DFT results

intermetallic ZrNiAl [No. 189] by PBE => density of states within about 0.4 eV of the Fermi level 0.562 states/eV per atom
CoNi₂Si₆ (cobalt nickel silicide) [No. 71] by PBE => density of states within about 0.4 eV of the Fermi level 0.169 states/eV per atom
intermetallic TiReFeCo [No. 99], Hf-on-Ti substitution (Hf(Ti)), 25% Hf by LDA => density of states within about 0.4 eV of the Fermi level 1.382 states/eV per atom, spin polarisation near the Fermi level -3.83 %, largest spin moment on one atom 0.298 μB
TaS2, I substituting for S in a sheet, 1 in 24 by r2SCAN => density of states within about 0.4 eV of the Fermi level 0.491 states/eV per atom
B2 YZn by PBEsol (remark: doubtful) => density of states within about 0.4 eV of the Fermi level 0.912 states/eV per atom
CuCdHf2O6 [R3] by revPBE (remark: doubtful: the run may have ended in a false, metastable or unconverged electronic or spin state) => density of states within about 0.4 eV of the Fermi level 0.412 states/eV per atom, largest spin moment on one atom 0.000 μB
B1 C1 La1 [No. 107], Ca-on-La substitution (Ca(La)), 1 in 8 by BLYP => density of states within about 0.4 eV of the Fermi level 0.410 states/eV per atom
Ti₄Co₇Ge₆ (titanium cobalt germanide) [No. 229] by PBE => density of states within about 0.4 eV of the Fermi level 0.670 states/eV per atom
A15 Nb₃Ga by r2SCAN => density of states within about 0.4 eV of the Fermi level 1.210 states/eV per atom
Ti2SiGe [Pmmm], neutral Ti-on-Si antisite, 32-atom cell by PBE => density of states within about 0.4 eV of the Fermi level 0.768 states/eV per atom
Al1 Ga2 In3 S4 Te4 [No. 6], neutral vacant Te site (Va(Te)) (next to 2 Al, 1 Ga and 1 In), 28-atom cell by r2SCAN+D3(BJ)-ATM (remark: doubtful: the average over energy may be far from the value at the Fermi level itself, and can even change the other way) => density of states within about 0.4 eV of the Fermi level 0.059 states/eV per atom
intermetallic Cu₅Al₃ [No. 12] by RPBE => density of states within about 0.4 eV of the Fermi level 0.285 states/eV per atom
majindeite (Mg₂Mo₃O₈) by PBEsol (remark: doubtful: the cell's symmetry or starting geometry may have kept it from a lower structure) => density of states within about 0.4 eV of the Fermi level 0.074 states/eV per atom
MgNi₄S₈ (magnesium nickel sulfide) [No. 166], Zn-on-Ni substitution (Zn(Ni)) (site 2 of 2), 1 in 8 by r2SCAN (remark: doubtful) => density of states within about 0.4 eV of the Fermi level 0.322 states/eV per atom
Zr₂VW₃Si₃ (zirconium vanadium tungsten silicide) [No. 38] by PBEsol => density of states within about 0.4 eV of the Fermi level 0.678 states/eV per atom, energy of mixing from ZrWSi and VWSi in the P-62m structure 31.45 meV/atom
Mn2AlB2 MAB phase [Cmmm] by PBEsol => density of states within about 0.4 eV of the Fermi level 0.599 states/eV per atom, spin polarisation near the Fermi level 13.69 %, largest spin moment on one atom 0.346 μB; vs experimental value: ordered moment 0.71 μB (for Mn, 1.6 K, neutron powder diffraction)
C5 Ge1 Pb1 Si4 Sn1 [No. 8] by PBEsol => density of states within about 0.4 eV of the Fermi level 0.135 states/eV per atom
CsO2 [I4/mmm], S substituting for O, under -2% of biaxial strain in the (001) plane, 1 in 16 by LDA => density of states within about 0.4 eV of the Fermi level 1.109 states/eV per atom
Co₂NiSi₆ (cobalt nickel silicide) [No. 164] by PBE+SOC => density of states within about 0.4 eV of the Fermi level 0.243 states/eV per atom
MoReS2Te2 [Imm2], As substituting for Te (next to 1 Mo and 2 Re), 1 in 8 by LDA => density of states within about 0.4 eV of the Fermi level 0.377 states/eV per atom
Al1 In1 N1 Sb1 [No. 160], Si-on-N substitution (Si(N)), 1 in 7 by LDA => density of states within about 0.4 eV of the Fermi level 0.222 states/eV per atom
CuAu-type NaBi, Cd-on-Bi substitution (Cd(Bi)), 1 in 16 by PBE+D3(BJ) => density of states within about 0.4 eV of the Fermi level 0.379 states/eV per atom
Ru₂Ni₃Si₁₀ (ruthenium nickel silicide) [No. 71] by PBEsol => density of states within about 0.4 eV of the Fermi level 0.297 states/eV per atom
intermetallic CoAg [No. 166] by PBEsol => density of states within about 0.4 eV of the Fermi level 1.127 states/eV per atom, spin polarisation near the Fermi level -73.23 %, largest spin moment on one atom 1.773 μB